Simulation summary

We ran rev-vdW-DF2 on Sn3SrO4 [Cm, monoclinic] and found that its theoretical bandgap energy is 0.83 eV.
When Hf2LaNaO6 [P4/mmm, tetragonal] (P = 12 GPa) is calculated with PBE (remark: doubtful), the lattice parameter c is 8.146 Å.
When MoTaN2 [P-3m1, trigonal] is calculated with LDA (remark: doubtful: it includes the strain energy of another functional's geometry), the ΔEf is -1.31 eV/atom.
When rock-salt aluminium nitride is calculated with PET-OMAD-S (machine-learned potential), the bulk modulus is 253 GPa. In the lab, it shows a bulk modulus of 295 GPa (powder, diamond anvil cell equation of state).
When Al6Co5Pd [C2/m, monoclinic] is calculated with MACE-MPA-0 (machine-learned potential), the volume is 12.1 Å^3/atom.
We ran GFN1-xTB (tight binding) on MoSSe [P-6m2, hexagonal] (-1% (0001) biaxial strain) (remark: doubtful: it relaxed to a cell whose proportions differ from the given one's by over 8%) and found that its theoretical minimum vertical band gap is 0.666 eV.
When ScGa5N6 [Cm, monoclinic] is calculated with GFN1-xTB (tight binding), the Hill shear modulus is 40.29 GPa, the Young's modulus (Voigt–Reuss–Hill average) is 106.9 GPa, the Poisson's ratio from the Hill-averaged bulk and shear moduli is 0.326, the polycrystalline longitudinal sound velocity is 5.404 km/s, the transverse acoustic velocity vT in polycrystalline form is 2.744 km/s and the Debye temperature (elastic) is 396.1 K.
When Si3CGe2 [P3m1, trigonal] is calculated with PBEsol, the lattice constant a is 3.634 Å, the lattice parameter c is 9.080 Å, the density ρ is 3.862 g cm⁻³, the mean distance to the closest neighbouring atom is 2.146 Å, the d_min(Ge–first shell) is 2.301 Å and the maximum first-shell Ge–neighbour separation r_max is 2.378 Å.
When GeSe2 [I-42d] is calculated with PBE, the Debye temperature (elastic) is 164.0 K.
We ran MACE-MPA-0 (machine-learned potential) on Ir2Ag3LiO6 [C2/m, monoclinic] ([010] axis strained uniaxially by -2%) and found that its volume is 13.0 Å^3/atom. When unstrained Ir2Ag3LiO6 (C2/m) is measured, the volume is 12.60 Å³/atom (298 K, diffraction).
When a sheet of MnI2 (on the lattice of CrI2) is calculated with WC, the total magnetic moment per atom is 1.67 Bohr magnetons per atom.
We ran PBE on Cu8FeMg2Ba [P6_3/mmc, hexagonal] and found that its volume is 15.8 Å^3/atom.
When 1T-TiTe2 [P-3m1] is calculated with rVV10, the DOS at the Fermi level is 0.514 states/eV per atom and the average electron speed at the Fermi level is 3.692 10⁵ m/s.
We ran SevenNet-l3i5 (machine-learned potential) on TaPb2AlO6 [Pmm2, orthorhombic] and found that its Hill shear modulus is 94.79 GPa, its Young's modulus (Voigt–Reuss–Hill average) is 239.9 GPa, its Poisson's ratio from the Hill-averaged bulk and shear moduli is 0.265, its polycrystalline longitudinal sound velocity is 5.595 km/s, its transverse acoustic velocity vT in polycrystalline form is 3.163 km/s and its Debye temperature (elastic) is 450.2 K.
When BVC2 [P3m1, trigonal] is calculated with PET-OMat-S (machine-learned potential) (remark: without LO-TO splitting), the highest-frequency Γ mode without LO–TO splitting is 842 cm^-1.
When AgZn2GaS4 [Pmn21] is calculated with SevenNet-l3i5 (machine-learned potential), the softest optical mode frequency at q = 0 (negative if unstable) is 44.16 cm^-1.
When La2MgO4 [I4/mmm, tetragonal] (+0.8% (001) biaxial strain) is calculated with LAK, the me* is 0.57 m0.
When ordered WS1.25Se0.75 [Cm, monoclinic] (Cm ordered phase, 45% dissimilar pairs) is calculated with GFN1-xTB (tight binding), the relative energy taking the Cm atomic ordering with 35% unlike-species pairs as zero is -0.426 meV/atom.
When K3NaW2O6 [P-3] is calculated with MS2, the harmonic average of the effective mass of holes over crystal directions is 3.115 m0.
When HgLi2I4 [I-4, tetragonal] is calculated with PBE0@PBE, the theoretical bandgap energy is 3.77 eV.
We ran LDA on WSTe [R3m, rhombohedral] (P = 4 GPa) and found that its harmonic average of the effective mass of holes over crystal directions is 0.702 m0.
We ran r2SCAN+D3(BJ) on cupric selenide [P6_3mc, hexagonal] and found that its density of electronic states g(E) within roughly 0.2 eV on either side of the Fermi level is 0.715 states/eV per atom, its average electron speed at the Fermi level is 5.006 10⁵ m/s and its energy difference ΔE with respect to the P63/mmc phase is 13.90 meV/atom.
We ran LDA on RuTiBa2O6 [P4/mmm, tetragonal] (remark: without LO-TO splitting) and found that its highest-frequency Γ mode without LO–TO splitting is 716 cm^-1.
We ran LDA on caesium lead bromide [Amm2, orthorhombic] ([010] axis strained uniaxially by -1.2%) and found that its me* is 0.21 m0.